Simulation summary

We ran PET-OMat-S (machine-learned potential) on ordered K0.5Rb0.5H in P4/mmm and found that its ΔH_f is -0.12 eV atom⁻¹.

We ran LDA on ZrVTi2Ge2Si6 in C2 and found that its calculated band gap is 0.00 eV.

We ran HSE06@PBE on a freestanding sheet of gallium(II) sulfide (same cell size and shape as GaSe) and found that its E_vac − E_CBM is 4.48 eV.

When ordered Zr0.25Ti0.75Si in Pm (uniaxial [100] strain of -1.2%) is calculated with GGA-PBEsol, the density of states within about 0.2 eV of the Fermi energy is 0.291 states/eV per atom, the strain energy is 1.908 meV per atom and the σ_uniaxial (tensile > 0) is -3.413 GPa.

When calcium peroxide in I4/mmm is calculated with GGA-PBE, the average electron effective mass is 1.82 mₑ.

When Re3Fe3Pt2 in Amm2 (uniaxial [001] strain of -3%) is calculated with GGA-PBE, the density of states within about 0.2 eV of the Fermi energy is 0.780 states/eV per atom, the degree of spin polarisation around E_F is 29.69 % and the largest on-site spin moment is 1.986 μ_B.

We ran MACE-MPA-0 (machine-learned potential) on Ir3Al in Pm-3m and found that its wavenumber of the lowest-lying optical phonon at the Brillouin zone centre (negative if imaginary) is 65.07 1/cm.

We ran GFN1-xTB (tight binding) on SnSi5 in P3m1 and found that its Voigt–Reuss–Hill shear modulus is 36.77 GPa, its modulus of elasticity (Hill average) is 94.92 GPa, its C11 is 128.1 GPa, its C12 is 49.82 GPa, its C13 is 43.12 GPa and its C33 is 152.8 GPa.

We ran r²SCAN on Ag14Fe2O9 in P-3 and found that its largest on-site spin moment is 3.900 μ_B.

We ran PET-MAD-S 1.6 (machine-learned potential) on Ba2Ta2O7 in Imma ((010) in-plane biaxial strain of +1.5%) and found that its average volume per atom is 15.1 Å³ per atom.

We ran WC on gold dioxide in Fm-3m (remark: doubtful: it includes the strain energy of another functional's geometry) and found that its energy relative to the Fd-3m phase is 91.13 meV per atom.

We ran GGA-PBE on argutite (germanium dioxide) (remark: without LO-TO splitting) and found that its maximum zone-center phonon frequency (no LO-TO splitting) is 786 1/cm. In the lab, it shows a highest zone-centre phonon of 873 cm⁻¹ (rutile-type, 300 K, micro-Raman spectroscopy).